First-principles data

stibnite antimony trisulfide was studied in HSE06+D3, where its volume per atom equals 24.6 Å³/atom. Experiment gives it a volume of 24.41 Å³/atom (diffraction).
Within DFT-r2SCAN, BiFeO4 (110) (space group I41md, No. 109) (4.8 Å film) is found to have a γ_surf of 0.57 J/m2.